Simulation summary

PBE+D3(BJ) run on zincblende CdTe (F-43m), +3% shear strain between [110] and [001] finished: calculated minimum vertical band gap = 0.669 eV [experimental value: unstrained CdTe (β, F-43m): band gap = 1.44 eV (300 K)]
HSE06@PBE run on Al2SeS (P-6m2), +1.5% biaxial strain in the (0001) plane finished: calculated minimum vertical band gap = 2.910 eV
HSE06@PBE run on Sn3N4 (P31c) finished: calculated minimum vertical band gap = 1.455 eV [experimental value: Sn3N4 (Fd-3m): band gap = 1.6 eV (powder, soft X-ray absorption and emission spectroscopy)]
HSE06 run on NaLaTi2O6 (Fm-3m), at 12 GPa finished: calculated minimum vertical band gap = 3.364 eV
PBE run on Ge4SSe7 (C2), +0.5% biaxial strain in the (010) plane finished: calculated minimum vertical band gap = 1.750 eV
PBE run on Ba2TiSnO6 (Amm2), -2% uniaxial strain along [001] finished: calculated minimum vertical band gap = 2.396 eV
HSE06 run on K4Cl3Br (R-3m), +2% biaxial strain in the (0001) plane finished: calculated minimum vertical band gap = 5.921 eV
HSE06@PBE run on CdI2-type MgBr2 finished: calculated minimum vertical band gap = 5.552 eV [experimental value: band gap = 8.2 eV]
PBE0@PBE run on HfSiO4 (Pmma) finished: calculated minimum vertical band gap = 6.725 eV
PBEsol run on Ta2O5 (I4/mmm) finished: calculated minimum vertical band gap = 1.560 eV [experimental value: Ta2O5 (Amm2): band gap = 4.0 eV (powder, diffuse reflectance)]
GW (G₀W₀@PBEsol) run on lime (CaO), +1% biaxial strain in the (001) plane finished: calculated minimum vertical band gap = 6.082 eV [experimental value: unstrained CaO (NaCl structure, Fm-3m): smallest direct gap = 6.88 eV (2 K, at X)]
HSE03 run on Li4TiO4 (Cmcm), +1% uniaxial strain along [001] (remark: doubtful: the step to a band edge, which was taken from another method's bands, may not hold here) finished: calculated minimum vertical band gap = 6.087 eV
HSE06@PBE run on Al2PAs (R3m), +2.4% biaxial strain in the (0001) plane, other dimensions held finished: calculated minimum vertical band gap = 2.518 eV
PBE0 run on LiBSe2 (Cm) (remark: doubtful: the step to a band edge, which was taken from another method's bands, may not hold here) finished: calculated minimum vertical band gap = 1.865 eV
LDA run on In5Cl9 (R-3c), +1.2% biaxial strain in the (0001) plane finished: calculated minimum vertical band gap = 2.527 eV
HSE06@PBE run on B12PbSn (P4/mmm), at 12 GPa finished: calculated minimum vertical band gap = 1.457 eV